1. IrCuAl4 in I422: r²SCAN volume 15.0 Å³ per atom
2. Ga2B2P3Sb in R3m, no. 160: PET-OMAD-S (machine-learned potential) volume 17.2 Å³ per atom
3. TiGeSi in Cmmm, no. 65: MS0 volume 15.0 Å³ per atom
4. Ba4RhAsBrCl in P2/m, +1% uniaxial strain along [010]: r²SCAN volume 36.1 Å³ per atom
5. AgCuCdSiSe4 in I-4, no. 82: r²SCAN volume 24.0 Å³ per atom
6. niobium ruthenium silicide NbRu5Si4 in P4/mmm, no. 123: PET-OMat-S (machine-learned potential) volume 13.3 Å³ per atom
7. SrMg2PAs in I4mm: GGA-PBEsol volume 22.9 Å³ per atom
8. In5BAs2Sb4 in P3m1, no. 156: GGA-PBEsol volume 30.1 Å³ per atom
9. TaO in R-3m, at 16 GPa: r²SCAN volume 10.4 Å³ per atom [observed: TaO (Fm-3m) at ambient pressure: volume = 10.81 Å³/atom (diffraction)]
10. scandium niobium carbide ScNbC2 in R-3m, no. 166: r²SCAN volume 11.8 Å³ per atom
11. Ag2PbTe3 in Imm2: SOGGA volume 32.9 Å³ per atom
12. VWO5 in P4/n: HSE06+D3(BJ) volume 13.2 Å³ per atom